Simulation summary

Zr$_{3}$LaSi$_{4}$ (#6) / DFT (PBE) / volume: 19.7 Å³ per atom
MnCoFe$_{2}$ (#123) / DFT (PBEsol) (remark: doubtful) / volume: 10.5 Å³ per atom
HfZrO$_{4}$ (hafnium zirconate) (#65) / DFT (PBEsol) / volume: 12.5 Å³ per atom
Pb2WO5 (C2/m) / SevenNet-l3i5 (machine-learned potential) / volume: 18.9 Å³ per atom
SnSi2O6 (C222) / DFT (PBE) / volume: 16.5 Å³ per atom
BeCl$_{2}$ (beryllium dichloride) (#225) / r2SCAN+D3(BJ) / volume: 17.6 Å³ per atom [experiment: BeCl2 (Ibam): volume = 22.58 Å³/atom (diffraction)]
Ga$_{3}$PAs$_{2}$ (#8), uniaxial [001] strain of -1.2% / GFN1-xTB (tight binding) / volume: 23.3 Å³ per atom
Zn$_{4}$SeTe$_{3}$ (#121) / MACE-MPA-0 (machine-learned potential) / volume: 28.2 Å³ per atom
AlBN$_{2}$ (#160), (0001) biaxial strain, ε = +2% / r2SCAN meta-GGA / volume: 8.5 Å³ per atom
Ga$_{3}$PAsSb (#8) / DFT (PBEsol) / volume: 23.5 Å³ per atom
Ru$_{2}$NbTa (#139) / DFT (PBE) / volume: 16.0 Å³ per atom
W$_{5}$Ti$_{2}$ (#69) / EAM (force field) / volume: 16.4 Å³ per atom
Zn$_{3}$MgS$_{4}$ (#156) / PET-OMAD-S (machine-learned potential) / volume: 20.0 Å³ per atom
InAl4N5 (R3m) / DFT (PBEsol) / volume: 11.4 Å³ per atom
AlZnCuMn (#99), pressurized to 8 GPa / MACE-MPA-0 (machine-learned potential) / volume: 12.5 Å³ per atom
SnIn$_{6}$Au$_{2}$ (#164), P3m1 ordering, 33% unlike pairs / DFT (PBEsol) / volume: 25.3 Å³ per atom
zinc-blende ZnSe (F-43m), +3% biaxial strain in the (001) plane / MACE-MPA-0 (machine-learned potential) / volume: 24.3 Å³ per atom [experiment: unstrained ZnSe (F-43m): volume = 22.55 Å³/atom (diffraction)]
IrCoSi4 (R-3m) / DFT (PBEsol) / volume: 13.8 Å³ per atom
ZnMgO$_{2}$ (#6), (001) biaxial strain, ε = +0.5% / PET-OMat-S (machine-learned potential) / volume: 10.0 Å³ per atom
Fe$_{2}$Co (#69), (001) biaxial strain, ε = -3% / MEAM (force field) / volume: 11.1 Å³ per atom
PbSiGe$_{2}$ (#156) / DFT (PBEsol) / volume: 26.0 Å³ per atom
Pb$_{3}$S$_{2}$Se (#139), (001) biaxial strain, ε = +0.8% / DFT (PBE) / volume: 28.5 Å³ per atom
Ti4GeSi7 (C2) / DFT (PBE) / volume: 14.4 Å³ per atom
NiSi2 (Fm-3m), at 8 GPa / DFT (PBEsol) / volume: 12.5 Å³ per atom [experiment: NiSi2 (Fm-3m) at ambient pressure: volume = 13.17 Å³/atom (diffraction)]
CdHgS2 (P3m1), P3m1 order with 50% unlike pairs / PET-MAD-S 1.6+D3(BJ) (machine-learned potential) / volume: 25.4 Å³ per atom
NiMn$_{3}$As (#123) / PET-OMat-S (machine-learned potential) (remark: not the ground state) / volume: 17.5 Å³ per atom
AlBP2 (P-6m2) / PBE+D3(BJ) (remark: doubtful: the cell's symmetry or starting geometry may have kept it from a lower structure) / volume: 15.4 Å³ per atom
NbO$_{2}$ (niobium(IV) oxide) (#141), uniaxial [001] strain of +3% / MACE-MPA-0 (machine-learned potential) / volume: 13.1 Å³ per atom [experiment: unstrained NbO2 (I41/a): volume = 11.71 Å³/atom (diffraction)]
Al$_{4}$CuRh (#123) / PET-OMAD-S (machine-learned potential) / volume: 16.2 Å³ per atom
CsMn2F6 (Fd-3m) / PBE+U / volume: 17.4 Å³ per atom
HfTi3Si4 (Pmmm) / PET-MAD-S 1.6 (machine-learned potential) / volume: 15.2 Å³ per atom
Hf$_{2}$InSc$_{2}$N$_{5}$ (#166), uniaxial [11$\bar{2}$0] strain of -1% / MACE-MPA-0 (machine-learned potential) / volume: 13.4 Å³ per atom